CaPTe3 (space group R-3) by DFT (LDA) -> theoretical direct gap Eg,dir 1.438 eV
MgZn5O6 (space group P3m1) by DFT-PBE (remark: doubtful: the differences between the cells may be largely numerical noise or rounding) -> electron effective mass m* 0.18 m_0
InAlO3 (space group P6_3/mmc) by DFT-PBE -> isotropic shear modulus μ (Hill approximation) 88.35 GPa, VRH Young's modulus 228.2 GPa, second-order elastic constant C11 281.0 GPa, second-order elastic constant C12 136.3 GPa, second-order elastic constant C13 127.9 GPa
Ru, +1% biaxial strain in the (0001) plane by GFN1-xTB (tight binding) (remark: without LO-TO splitting) -> highest phonon wavenumber at q = 0 (without LO–TO splitting) 200 cm-1
Al3SbP2 (space group Cc) by revTPSS (remark: doubtful) -> electron effective mass m* 0.32 m_0
SnZnO2 (space group P3m1), on the lattice of HgZnO2 by DFT-PBEsol -> nearest-neighbor distance averaged over all atoms 2.059 Å, average of the 4 shortest interatomic distances from the Sn site 2.278 Å
ordered K0.5Na0.5HTe (space group Pm), +2.4% uniaxial strain along [010] by PBE+D3 -> harmonic average of the effective mass of holes over crystal directions 0.646 m_0
PbHg2SSe2 (space group P-3m1) by DFT-PBE -> ΔHf -0.18 eV/atom
BaLuNi2O5 (space group P4/mmm) by DFT (r2SCAN) -> maximum spin magnetic moment on a single atom 1.340 Bohr magnetons
AuCu3-type YIn3 (space group Pm-3m) by DFT-PBE -> average volume per atom 25.0 Å^3/atom [measured: volume = 24.33 Å³/atom (diffraction)]
ZnTeO4 (space group F-43m) by GW (G₀W₀@PBE) -> theoretical band gap Eg 3.90 eV
TaNbWC3 (space group I4mm) by PET-OMat-S (machine-learned potential) -> isotropic shear modulus μ (Hill approximation) 169.2 GPa, VRH Young's modulus 429.4 GPa, second-order elastic constant C11 544.6 GPa, second-order elastic constant C12 256.1 GPa, second-order elastic constant C13 155.1 GPa, second-order elastic constant C33 565.8 GPa